Calculated properties

Experimentally, In (I4/mmm) has a mean surface energy of 0.63 J/m² (generally measured just below melting point).
Task: estimate the MACE-MPA-0 (machine-learned potential) result for the (110) surface of In in Im-3m (5.4 Å film).
Answer: surface energy 0.36 J/m²

Task: estimate the PBEsol result for neutral antisite nickel on the silver sublattice in Ag1 Al4 Ni2 Ru1 in P4/mmm, No. 123 (vs. pure elements, 32 atoms/cell) (remark: doubtful: it includes the strain energy of another functional's geometry).
Answer: formation energy -1.61 eV

Q: What does r2SCAN give for Cd1 Hg2 S2 Se2 Zn1 in Pmm2, No. 25?
A: The volume is 25.8 Å³ per atom.

Q: What does PBE give for the (10-10) face of Ga1 In1 S3 in R32, No. 155 (7.4 Å thick)?
A: The surface energy is 0.01 J/m².

Q: What does r2SCAN give for the (11-20) face of Cd2 S1 Se1 in P3m1, No. 156 (6.3 Å thick)?
A: The surface energy is 0.39 J/m².

Task: estimate the PBEsol result for the (010) face of Bi1 Sb1 Se1 Te2 in Cm, No. 8 (8.5 Å thick).
Answer: surface energy 0.42 J/m²

Q: What does SCC-DFTB (tight binding) give for the (001) face of Ag in Fm-3m, No. 225 (16.0 Å thick)?
A: The density of states within about 0.2 eV of the Fermi level is 0.331 states/eV per atom.

Q: What does LDA+U give for sodium incorporated on the potassium sublattice in O3-KCrS2 (on 1 of 7 sublattice sites)?
A: The net spin moment of the cell is 21 μB and the largest spin moment on one atom is 3.187 μB.

Q: What does PBE give for the (100) surface of PtPdSi2 in Pmn21 (7.1 Å film) (remark: doubtful: it includes the strain energy of another functional's geometry)?
A: The surface energy is 1.48 J/m².

Q: What does PBEsol give for Cr substituting for V in Ta2VO6 in P42/mnm (1 in 4) (remark: not the ground state; doubtful)?
A: The substitution energy is 1.02 eV.

Task: estimate the PBE result for the (010) face of monoclinic HfO2 in P21/c, No. 14 (7.8 Å thick).
Answer: ionization energy 3.78 eV

Task: estimate the LDA result for Ge1 N4 Si2 in P21/m, No. 11.
Answer: computed smallest direct gap 3.615 eV

Task: estimate the r2SCAN result for neutral antisite iron on the tin sublattice in Fe3 Sn1 in P63/mmc, No. 194 (supercell size: 24 atoms).
Answer: density of states within about 0.4 eV of the Fermi level 0.605 states/eV per atom, spin polarisation near the Fermi level -43.09 %, net spin moment of the cell 49.49 μB and largest spin moment on one atom 3.062 μB

Measurements on CdSO4 (Pmn21) find a = 6.558, b = 4.698, c = 4.719 Å (diffraction, on the paper's own axes).
Task: estimate the PBEsol result for α-CdSO4.
Answer: lattice constant a 6.519 Å, lattice constant b 4.736 Å and lattice constant c 4.768 Å

Task: estimate the PET-OMat-S (machine-learned potential) result for gold incorporated on the rhodium sublattice in Al4 Cu1 Rh1 in I422, No. 97 (on 1 of 4 sublattice sites).
Answer: substitution energy 1.56 eV

Task: estimate the PBE+D3(BJ) result for neutral antisite selenium on the sulfur sublattice in Nb1 Pt1 S1 Se3 in P3m1, No. 156 (supercell size: 24 atoms).
Answer: mean outward shift of the defect site's first shell of neighbours 0.173 Å and largest shift of a host atom 0.214 Å